Computed values

RuPdNi2Si2 (space group P4mm) was studied in MACE-MPA-0 (machine-learned potential), where its lowest optical phonon at the zone centre (negative if imaginary) equals 123.3 cm⁻¹.

Within DFT-PBEsol, lithium cobalt tin sulfide (Li2CoSnS4) (space group I-42m, #121) (remark: without LO-TO splitting) is found to have a highest zone-center phonon of 387 cm⁻¹.

magnesium cadmium zinc sulfide (Mg3Cd2ZnS6) (space group P3m1, #156) was studied in LMBJ, where its calculated band gap equals 3.21 eV.

Within DFT-PBEsol, barium scandium gallium telluride (BaScGaTe4) (space group P-42m, #111) is found to have a volume of 34.9 Å³ per atom.

Within DFT-r2SCAN, Ca3NP (space group P63/mmc, #194) (remark: without LO-TO splitting) is found to have a highest zone-center phonon of 654 cm⁻¹.

zinc telluride (ZnTe) was studied in DFT-r2SCAN, where its volume equals 28.5 Å³ per atom. Experimentally, it has a volume of 28.08 Å³/atom (diffraction).

Pb4CdTeSe4 (space group I4/m, #87) was studied in DFT-HSE06, where its hole mass (harmonic mean over directions) equals 0.321 m_e.

Within r2SCAN-L, BaAgO2 (space group P4/mmm) is found to have a volume of 16.8 Å³ per atom.

Within DFT-PBEsol, Ir3CuAl4 (space group P4/mmm) (remark: without LO-TO splitting) is found to have a highest zone-center phonon of 421 cm⁻¹.

Within N12, magnesium cadmium rhodium germanide (MgCdRh2Ge) (space group Cm, #8) is found to have a density of states within about 0.4 eV of the Fermi level of 0.437 states/eV per atom and an energy of mixing from Mg2Rh2Ge and Cd2Rh2Ge in the Immm structure of -0.767 meV/atom.

ordered MgTe0.75Se0.25 (space group Amm2, #38) was studied in DFT-PBEsol, where its lowest optical phonon at the zone centre (negative if imaginary) equals 13.53 cm⁻¹, its mean electronic relative permittivity equals 5.215 and its long-wavelength refractive index (mean over directions) equals 2.284.

Within r2SCAN+D3(BJ), H3F2 (space group P1, #1) (P = 6 GPa) is found to have a volume of 7.2 Å³ per atom.